Q: What does r2SCAN+rVV10 give for the (010) surface of Pb3S2Se (space group Immm) (9.0 Å film)?
A: The surface formation energy is 0.41 J m-2.

Task: estimate the LDA result for a (10-10) slab of Pt2Al3 intermetallic (space group P-3m1) (14.6 Å thin film) (remark: doubtful: it includes the strain energy of another functional's geometry).
Answer: surface formation energy 2.23 J m-2

Task: estimate the PBE+D3(BJ) result for WMo2VS3O5 (space group Cm).
Answer: average nearest-neighbor distance around S (CN = 3) 2.380 Å and average nearest-neighbor distance around O (CN = 3) 2.025 Å

Q: What does PBEsol give for neutral H at an interstitial site (H_i) in ordered HgS0.25Te0.75 (space group Pmm2) (32-atom simulation cell)?
A: The largest displacement magnitude among host-lattice atoms is 0.842 Å.

Task: estimate the PBE result for W2Ta intermetallic (space group P-3m1).
Answer: lattice parameter along the a axis 4.549 Å and unit cell dimension c 2.800 Å

Q: What does r2SCAN give for the CSi4(010) surface (space group C2/m) (5.2 Å thin film)?
A: The surface formation energy is 1.34 J m-2.

Task: estimate the PBEsol result for an O dopant on a N site (O_N) (site 4 of 6) in ordered Hf0.5Ti0.5N (space group P3m1) (with 16.7% oxygen).
Answer: lattice parameter along the a axis 3.090 Å, unit cell dimension c 15.11 Å, mean distance between the dopant and its 6 nearest neighbours 2.245 Å and change in average atomic volume 0.297 %

Task: estimate the HSE06 result for ScSnGeSbSe5 (space group P3m1).
Answer: theoretical bandgap 0.89 eV

Q: What does SCAN give for a vanadium dopant on a W site in 2H-tungsten(IV) telluride (space group P6_3/mmc) (site fraction 1/8)?
A: The theoretical largest energy gap near the Fermi level is 0.403 eV and the theoretical energy of the lowest unoccupied state relative to the highest occupied state is 0.000 eV.
Measurements on WTe2 (Pmn21) find a band gap of 0.07 eV (nanostructure, 1 layer, micro-focus laser ARPES at 30-40 K).

Task: estimate the HSE06 result for the thorium orthogermanate(001) surface (space group I4_1/a) (11.5 Å thin film).
Answer: electron affinity 2.26 eV

Task: estimate the PBEsol result for the In4AlP3As2(010) surface (space group Cm) (4.2 Å thin film).
Answer: ionization potential 5.40 eV

Q: What does PET-MAD-S 1.6 (machine-learned potential) give for the (110) surface of AuCuCd2Pb2 (space group F222) (9.5 Å film)?
A: The surface formation energy is 0.49 J m-2.

Q: What does PBEsol give for a neutral Ga vacancy in a sheet of GaSe (36-atom cell, Se-rich)?
A: The formation energy is 1.65 eV.

Q: What does PBEsol give for ordered Ga0.5Al0.5P (space group P3m1)?
A: The lattice parameter along the a axis is 3.846 Å and the unit cell dimension c is 19.00 Å.

Q: What does LDA give for a sheet of Ga4TeSe3 (space group P2/m) (2 layers)?
A: The ionization potential is 5.64 eV.

Task: estimate the PBEsol result for the ordered Ge0.5Si0.5O2(110) surface (space group C222_1) (15.2 Å thin film).
Answer: ionization potential 8.28 eV

Q: What does rev-vdW-DF2 give for a sheet of CoNiBr4 (space group C2/m) (2 layers)?
A: The magnetic moment per atom is 0.81 μB per atom.

Task: estimate the PBE result for a neutral La-on-Y antisite (site 1 of 2) in LaY3P4 (space group I4/mmm) (32-atom cell).
Answer: mean radial displacement of the defect's first coordination shell (positive outward) 0.062 Å and largest displacement magnitude among host-lattice atoms 0.075 Å

Task: estimate the PBE result for yttrium silver silicide (YAgSi) (space group P-62m) (remark: doubtful: the average over energy may be far from the value at the Fermi level itself, and can even change the other way).
Answer: DOS near E_F (about ±0.4 eV) 0.204 states/eV per atom

Task: estimate the MACE-MPA-0 (machine-learned potential) result for Mg2AuCd (space group Fm-3m) (remark: without LO-TO splitting).
Answer: highest phonon wavenumber at q = 0 (without LO–TO splitting) 216 cm-1

Task: estimate the GLLB-SC result for a freestanding sheet of HfZrS2Se2 (space group P2/m) (layer count 1).
Answer: theoretical E_g (direct) 1.451 eV

Q: What does r2SCAN give for a (110) slab of CoFe intermetallic (space group Cmme) (9.1 Å thin film)?
A: The DOS near E_F (about ±0.2 eV) is 0.724 states/eV per atom, the spin polarization near E_F is -68.87 % and the max. atomic spin moment m_s is 2.982 μB.

Task: estimate the vdW-DF2 result for the TiGeSi(001) surface (space group C2/c) (4.3 Å thin film) (remark: doubtful: it includes the strain energy of another functional's geometry).
Answer: surface formation energy 1.10 J m-2

Q: What does HSE06@PBE give for the corundum-type diindium trioxide(0001) surface (7.3 Å thin film)?
A: The ionization potential is 7.90 eV.
In experiments on In2O3 (Ia-3), the ionisation energy is 8.15 eV.

Q: What does PBE+D3(BJ) give for a freestanding sheet of Sn3SSe5 (space group Cm) (2-layer)?
A: The harmonic mean of the directional hole effective masses is 0.343 m_e.

Q: What does MACE-MPA-0 (machine-learned potential) give for a (100) slab of titanium palladium silicide (TiPdSi2) (space group Pmn2_1) (3.9 Å thin film)?
A: The surface formation energy is 1.25 J m-2.

Q: What does SevenNet-l3i5 (machine-learned potential) give for Ba2SrZr2Nb2O12 (space group R-3m)?
A: The B_0 is 161 GPa.

Task: estimate the PBE result for the wurtzite cadmium monosulfide(11-20) surface (6.2 Å thin film).
Answer: electron affinity 4.00 eV
As measured, CdS (P63mc) has an electron affinity of 4.5 eV.

Task: estimate the LDA result for a (001) film of AgCu (about 9 Å thick, with Ni for the outermost Ag).
Answer: max. atomic spin moment m_s 0.001 μB

Task: estimate the MACE-MPA-0 (machine-learned potential) result for chromium zirconium nitride (CrZrN2) (space group P4/mmm).
Answer: B_0 218 GPa

Task: estimate the PET-MAD-S 1.6+D3(BJ) (machine-learned potential) result for a sheet of As2Se3 (space group P21/c) (1 layer).
Answer: cleavage energy 0.34 J m-2

Task: estimate the PBE result for an I dopant on a S site (I_S) in ordered ZnSe0.5S0.5 (space group P-4m2) (site fraction 1/8) (remark: doubtful).
Answer: substitution energy 2.00 eV